Q: What does DFT (PBEsol) give for D022 Mn3Ga in I4/mmm (+1% uniaxial strain along [100])?
A: The volume is 12.1 A^3/atom.

Task: estimate the PET-OMAD-S+D3(BJ) (machine-learned potential) result for NaLiTaVO6 in R3 (-1.2% biaxial strain in the (11-20) plane).
Answer: volume 10.2 A^3/atom

Q: What does DFT (PBE) give for BaSrTi2O6 in Amm2?
A: The volume is 12.8 A^3/atom.

Q: What does DFT (PBE) give for Li2OSeZn in P4/mmm, tetragonal (-1.2% uniaxial strain parallel to [100])?
A: The volume is 12.8 A^3/atom.

Q: What does PBE+U give for B6Eu5Ni2 in R-3m, rhombohedral?
A: The volume is 17.3 A^3/atom.

Q: What does rigid-ion Morse (force field) give for Ge2O6Zr in C222, orthorhombic?
A: The volume is 20.2 A^3/atom.

Q: What does DFT (PBEsol) give for Chevrel-phase Mo6NdS8?
A: The volume is 17.7 A^3/atom.

Q: What does revPBE give for AlInO3 in R-3c, rhombohedral?
A: The volume is 10.5 A^3/atom.

Q: What does r2SCAN meta-GGA give for B2 CuSc?
A: The volume is 16.9 A^3/atom.
Measurements on CuSc (Pm-3m) find a volume of 17.26 Å³/atom (diffraction).

Task: estimate the r2SCAN meta-GGA result for half-Heusler HfNiSi (at 16 GPa).
Answer: volume 14.6 A^3/atom

Q: What does PET-OMat-S (machine-learned potential) give for InLaPd2 in P6_3/mmc, hexagonal?
A: The volume is 22.4 A^3/atom.
Experimentally, it has a volume of 21.84 Å³/atom (293 K, diffraction).

Task: estimate the PET-OMAD-S (machine-learned potential) result for Hf2O6SnSr in P4/mmm, tetragonal.
Answer: volume 13.7 A^3/atom

Q: What does DFT-LDA give for wurtzite SeZn?
A: The volume is 21.8 A^3/atom.
As measured, SeZn (P63mc) has a volume of 22.39 Å³/atom (diffraction).

Task: estimate the DFT (PBE) result for Bi2Mg in P6/mmm, hexagonal.
Answer: volume 30.5 A^3/atom

Task: estimate the AM05 result for Ag3IBr2 in P-3m1.
Answer: volume 24.6 A^3/atom

Q: What does r2SCAN meta-GGA give for Al5Ni in C2/m, monoclinic (+3% biaxial strain parallel to (001))?
A: The volume is 15.0 A^3/atom.

Q: What does r2SCAN meta-GGA give for In2GaSb3 in Cc (+1% biaxial strain in the (010) plane)?
A: The volume is 33.4 A^3/atom.

Task: estimate the PET-OMat-S (machine-learned potential) result for BCMo in P-6m2, hexagonal.
Answer: volume 8.8 A^3/atom

Q: What does LDA+SOC give for Al2HfO6Sr in P4/mmm, tetragonal (at 2 GPa)?
A: The volume is 9.6 A^3/atom.

Q: What does DFT (PBEsol) give for Ge6Ir6Nb in P6/mmm, hexagonal?
A: The volume is 15.4 A^3/atom.

Task: estimate the PET-OMat-S (machine-learned potential) result for Cd3Mg3Sb4 in P-42m, tetragonal.
Answer: volume 31.2 A^3/atom

Q: What does DFT (PBE) give for C2HfZr in R-3m, rhombohedral?
A: The volume is 12.8 A^3/atom.

Task: estimate the DFT (PBE) result for FH2Tl in P4/mmm, tetragonal.
Answer: volume 17.0 A^3/atom

Q: What does PET-MAD-S 1.6 (machine-learned potential) give for Al2BiP in R-3m, rhombohedral (-1.2% biaxial strain parallel to (0001))?
A: The volume is 20.2 A^3/atom.